Calculated properties

HSE06 hybrid DFT run on ordered Sc0.5In0.5N, (010) slab, t_film ≈ 8 Å, surface ∥ parent {110}_cubic, outermost Sc → Al (remark: doubtful) finished: work function φ = 5.19 eV
mBJ run on ordered In0.5Ga0.5Te (space group No. 23) finished: calculated VBM–CBM gap = 0.19 eV
r2SCAN meta-GGA run on Al2Ru4NbTi (space group No. 123), neutral titanium antisite on the aluminum site (site 2 of 2), 32-atom supercell, elemental reference states finished: formation energy E_f = -0.07 eV
GGA-PBE run on NbTa2Ti3C6 (space group No. 12) finished: E_form = -0.81 eV/atom
HSE06@PBE run on Ga2AlP3 (space group No. 36) finished: calculated VBM–CBM gap = 2.36 eV
GGA-PBE run on Ga2Al3YN6 (space group No. 25) finished: average volume per atom = 10.1 Å^3/atom
PET-OMAD-S+D3(BJ) (machine-learned potential) run on wurtzite InN (space group No. 186), (11-20) facet, slab thickness = 9.0 Å finished: surface energy per unit area = 1.80 J/m2
GGA-PBEsol run on ordered Mg0.5Hg0.5Te (space group No. 160), (11-20) facet, slab thickness = 9.2 Å finished: surface energy per unit area = 0.26 J/m2
GGA-PBEsol run on Ir3Ti3GeSi2 (space group No. 143), neutral iridium antisite on the silicon site (next to 6 Ir and 3 Ti), simulation box of 27 atoms finished: density of states within about 0.4 eV of the Fermi energy = 0.592 states/eV per atom
GGA-PBEsol run on Sb4P3I3, two-dimensional (2D) nanosheet (remark: doubtful) finished: conduction band minimum below the vacuum level = 4.46 eV
GGA-PBEsol run on IrZr2 (space group No. 140), copper dopant on an iridium site, 1 out of 8 finished: density of states within about 0.4 eV of the Fermi energy = 1.157 states/eV per atom
r2SCAN meta-GGA run on TaNbRu2 (space group P2/m) finished: density of states within about 0.2 eV of the Fermi energy = 0.463 states/eV per atom
GGA-PBE run on HfAl2CdO6 (space group No. 164) finished: calculated largest eigenvalue gap in the neighborhood of the Fermi level = 1.814 eV, calculated HOMO-LUMO gap = 1.814 eV
vdW-DF-C09 run on Ag (space group No. 225) finished: average volume per atom = 16.8 Å^3/atom [experimental value: volume 17.05 Å³/atom (293 K, diffraction)]
RPBE run on Mg3CdO4 (space group P-43m) finished: E_form = -2.08 eV/atom
PBE+D3 run on PbAu2Ca2 (space group No. 127), (100) facet, slab thickness = 7.8 Å finished: work function φ = 3.27 eV
vdW-DF-C09 run on PtSnSe4 (space group No. 12), two-dimensional (2D) nanosheet, layer count 1 finished: VBM depth below vacuum = 5.55 eV
optB88-vdW run on Al4PAs2Sb (space group Cm), (010) surface, 10.2 Å film finished: conduction band minimum below the vacuum level = 4.31 eV
r2SCAN meta-GGA run on ordered AlP0.4As0.4Sb0.2 (space group No. 44), germanium dopant on a phosphorus site (site 1 of 2), 1 out of 6 finished: unit-cell edge length a = 4.003 angstrom, lattice parameter b = 4.011 angstrom, cell length c = 28.99 angstrom, average bond length at the dopant site (4 nearest neighbors) = 2.433 angstrom, relative change in volume per atom = 0.915 %
PBE+D3(BJ) run on 2H-AlN, (10-10) facet, slab thickness = 13.5 Å finished: VBM depth below vacuum = 5.70 eV [experimental value: AlN (P63mc): ionisation energy 9.5 eV (air-exposed epitaxial film, unchanged after sputter and anneal, synchrotron ARUPS)]
GGA-PBEsol run on Cd2MgSeTe2 (space group No. 156) finished: average volume per atom = 31.6 Å^3/atom
PBE+D3(BJ) run on β-GaS (space group P63/mmc), sheet, 4 layers finished: nearest-neighbor distance averaged over all atoms = 2.342 angstrom, vertical distance between the top and bottom atoms = 27.74 angstrom, mean interlayer d-spacing = 7.702 angstrom
GGA-PBE run on MnP-type WP (space group No. 62), (001) facet, slab thickness = 9.4 Å finished: surface energy per unit area = 2.14 J/m2
PBE+D3(BJ) run on MoReS4 (space group Pm), sheet, 2 layers finished: nearest-neighbor distance averaged over all atoms = 2.388 angstrom, vertical distance between the top and bottom atoms = 9.320 angstrom, mean interlayer d-spacing = 6.030 angstrom
GGA-PBEsol run on B2 TiZn (space group Pm-3m) finished: E_form = -0.21 eV/atom
r2SCAN meta-GGA run on PtZnGa2Al2 (space group R3m) finished: density of states within about 0.4 eV of the Fermi energy = 0.308 states/eV per atom
GGA-PBEsol run on TaNbC2 (space group R-3m), (11-20) surface, 4.7 Å film finished: density of states within about 0.2 eV of the Fermi energy = 0.592 states/eV per atom
GGA-PBE run on LaGe2TaO8 (space group No. 119) finished: C44 = 49.59 GPa, highest Γ-point phonon frequency of the simulation cell = 836.5 cm⁻¹, Poisson's ratio (Hill) = 0.330, longitudinal sound speed in the polycrystalline material = 6.224 km/s, v_t (polycrystal) = 3.133 km/s, Θ_D (elastic) = 444.3 K
GGA-PBEsol run on SnSiO4 (space group I-4) finished: unit-cell edge length a = 5.260 angstrom, cell length c = 7.750 angstrom, theoretical density = 3.264 g/cm³, nearest-neighbor distance averaged over all atoms = 1.686 angstrom, minimum distance between any two atoms = 1.635 angstrom
GGA-PBEsol run on NiCuZn2 (space group Pmmm), under -2.4% of biaxial strain in the (010) plane ({001} on the underlying tetragonal axes) finished: density of states within about 0.4 eV of the Fermi energy = 0.385 states/eV per atom
GGA-PBE run on SnAu, (10-10) slab, ~12 Å thick, outermost Sn replaced by Ag (remark: doubtful) finished: work function φ = 4.52 eV
PBEsol+D3(BJ) run on Sb2Se2S, two-dimensional (2D) nanosheet (remark: doubtful) finished: VBM depth below vacuum = 5.46 eV